{"compound": "BaNi₂SnSb", "space_group": "P4/nmm, No. 129", "system": "(100) surface plane, 9.0 Å thick", "method": "HSE", "calculated band gap [eV]": 0.0}
{"compound": "C49 TiSi2", "space_group": "Cmcm", "system": "(110) surface, 10.2 Å film", "method": "HSE12s", "work function [eV]": 3.3, "measured": "TiSi2 (Fddd): work function 3.95 eV"}
{"compound": "SrAu2SnS4", "space_group": "I222", "system": "(010) surface, 19.0 Å film", "method": "HSE03", "ionization energy [eV]": 5.8}
{"compound": "NaAgTl2F6", "space_group": "R3", "method": "r²SCAN50", "calculated widest gap near the Fermi level [eV]": 6.682, "calculated gap between filled and empty levels [eV]": 6.682}
{"compound": "Zr₅Ga₃", "space_group": "P6₃/mcm, No. 193", "method": "HSE", "density of states within about 0.4 eV of the Fermi level [states/eV per atom]": 0.647}
{"compound": "SrPdIn", "space_group": "P6̄2m, No. 189", "system": "(101̄0) surface plane, 19.6 Å thick", "method": "r²SCAN+D3(BJ)-ATM", "surface energy [J/m²]": 0.9}
{"compound": "Ti₁₀VSb₅", "space_group": "C2, No. 5", "system": "neutral missing Sb atom (next to 8 Ti and 2 V), calculated in a cell of 32 atoms", "method": "GGA-PBEsol", "remark": "doubtful: the average over energy may be far from the value at the Fermi level itself, and can even change the other way", "density of states within about 0.4 eV of the Fermi level [states/eV per atom]": 1.059}
{"compound": "B₃P₂Sb", "space_group": "P3m1, No. 156", "system": "neutral antisite B on the P sublattice (site 4 of 4), calculated in a cell of 48 atoms", "method": "DFT-LDA", "remark": "doubtful: the moment doesn't fit the electron count, so bands are partly filled on this k-mesh", "net spin moment of the cell [μB]": 0.631, "largest spin moment on one atom [μB]": 0.140}
{"compound": "Sr₂PtZn₇", "space_group": "C222, No. 21", "system": "Au at the Zn position (site 4 of 5), substitution level 1/21", "method": "TM", "density of states within about 0.4 eV of the Fermi level [states/eV per atom]": 0.470}
{"compound": "ordered Ba₀.₅Sr₀.₅", "system": "thin (001)-oriented layer, thickness of about 10 Å, with substitution of the outermost Ba by Cs", "method": "r²SCAN", "work function [eV]": 2.1}
{"compound": "TaW2Mo4", "space_group": "I4mm", "system": "neutral W vacancy (8-fold site), 35-atom cell, from the pure elements", "method": "r²SCAN", "formation energy [eV]": 4.1}
{"compound": "Ba₄Sr₃CaBi₄", "space_group": "I4̄2m, No. 121", "method": "r²SCAN", "density of states within about 0.4 eV of the Fermi level [states/eV per atom]": 1.039}
{"compound": "TiAlN₂", "space_group": "R3̄m, No. 166", "system": "(112̄0) surface plane, 5.8 Å thick", "method": "GGA-PBEsol", "density of states within about 0.2 eV of the Fermi level [states/eV per atom]": 0.491}
{"compound": "α-cristobalite SiO₂", "space_group": "P4₁2₁2, No. 92", "system": "neutral native Si interstitial, calculated in a cell of 24 atoms", "method": "GW (G₀W₀@r²SCAN)", "remark": "doubtful", "calculated widest gap near the Fermi level [eV]": 4.036, "measured": "undoped SiO2 (phase not stated): band gap 8.95 eV"}
{"compound": "PtAu", "space_group": "Cmmm, No. 65", "system": "(100) surface plane, 8.3 Å thick", "method": "HSEsol", "calculated band gap [eV]": 0.0, "measured": "bulk Au0.5Pt0.5 (alloy): band gap 0 eV (metallic, no gap)"}
{"compound": "VMoO5", "space_group": "P4/n", "system": "Hf substituting for Mo, 1 in 4", "method": "GGA-PBEsol", "density of states within about 0.4 eV of the Fermi level [states/eV per atom]": 0.217, "net spin moment of the cell [μB]": 0.000, "largest spin moment on one atom [μB]": 0.000}
{"compound": "Ta₂NbW₅", "space_group": "I4/mmm, No. 139", "system": "(100) surface plane, 11.3 Å thick", "method": "HSE12s", "remark": "doubtful: it includes the strain energy of another functional's geometry", "surface energy [J/m²]": 3.4}
{"compound": "Fe₄Co", "space_group": "Fmmm, No. 69", "system": "(010) surface plane, 5.9 Å thick", "method": "GGA-PBEsol", "surface energy [J/m²]": 2.8}
{"compound": "RbK₂SnSb₃", "space_group": "Cm, No. 8", "system": "(010) surface plane, 6.5 Å thick", "method": "HISS+SOC", "remark": "doubtful: it includes the strain energy of another functional's geometry", "surface energy [J/m²]": 0.3}
{"compound": "Ta₁₀Nb₂Ru₃", "space_group": "Cm, No. 8", "method": "HSE", "remark": "doubtful: it includes the strain energy of another functional's geometry", "formation energy [eV per atom]": -0.3}
{"compound": "Sc₄IrCoNi₂", "space_group": "R3̄m, No. 166", "system": "(112̄0) surface plane, 11.1 Å thick", "method": "r²SCAN", "surface energy [J/m²]": 1.6}
{"compound": "CaMg₅Sn₆", "space_group": "C2/m, No. 12", "system": "(010) surface plane, 7.2 Å thick", "method": "rev-vdW-DF2", "remark": "doubtful: it includes the strain energy of another functional's geometry", "surface energy [J/m²]": 0.6}
{"compound": "TaPt", "system": "thin (110)-oriented layer, ~9 Å thick ({11-22} of the parent hexagonal lattice), outermost Pt replaced by Pd", "method": "WC", "work function [eV]": 4.4}
{"compound": "ScGa₃Al₂N₆", "space_group": "P4̄m2, No. 115", "system": "Ge at the Ga position (site 1 of 2), substitution level 1/12", "method": "r²SCAN", "lattice constant a [Å]": 3.193, "lattice constant c [Å]": 13.59, "mean distance from the doped site to its 4 nearest neighbours [Å]": 1.894, "change in volume per atom [%]": 0.189}
{"compound": "WSnS₄", "space_group": "Pmmn, No. 59", "system": "ultrathin sheet, 1L", "method": "DFT-LDA", "formation energy [eV per atom]": -0.4}
{"compound": "delafossite AgInO2", "space_group": "R-3m", "system": "Hf substituting for Ag, 1 in 7", "method": "HSE", "remark": "doubtful: the moment doesn't fit the electron count, so bands are partly filled on this k-mesh", "calculated widest gap near the Fermi level [eV]": 0.700, "calculated gap between filled and empty levels [eV]": 0.000, "net spin moment of the cell [μB]": 0.750, "largest spin moment on one atom [μB]": 0.093, "measured": "undoped AgInO2 (3-layer polytype, R-3m): band gap 2.1 eV (powder, diffuse reflectance)"}
{"compound": "TiFe₂Rh", "system": "thin (110)-oriented layer, thickness of about 8 Å, with substitution of the outermost Fe by Os", "method": "BLYP", "density of states within about 0.2 eV of the Fermi level [states/eV per atom]": 1.006, "spin polarisation near the Fermi level [%]": -12.13, "largest spin moment on one atom [μB]": 2.571}
{"compound": "V₃Al₂C", "space_group": "P4₁32, No. 213", "system": "Cd at the Al position, substitution level 1/8", "method": "GGA-PBEsol", "density of states within about 0.4 eV of the Fermi level [states/eV per atom]": 0.527}
{"compound": "Ta₂NbVN₄", "space_group": "P6̄m2, No. 187", "system": "Mo at the vanadium position, substitution level 1/4", "method": "r²SCAN+rVV10", "calculated gap between filled and empty levels [eV]": 0.000}
{"compound": "Si", "space_group": "P2₁/m, No. 11", "system": "(010) surface plane, slab thickness 9.6 Å, H-passivated", "method": "HSE", "calculated band gap [eV]": 2.3, "measured": "bulk Si (adamantine, Fd-3m): band gap 1.12 eV (300 K)"}
{"compound": "Er₂Si₂O₇", "space_group": "C2/m, No. 12", "method": "HISS", "calculated band gap [eV]": 7.2}
{"compound": "CsLaIn₂I₆", "space_group": "R3, No. 146", "system": "Cd at the In position (site 1 of 2), x_Cd = 12.5%", "method": "HSE", "calculated widest gap near the Fermi level [eV]": 1.202, "calculated gap between filled and empty levels [eV]": 0.725, "net spin moment of the cell [μB]": 1, "largest spin moment on one atom [μB]": 0.503}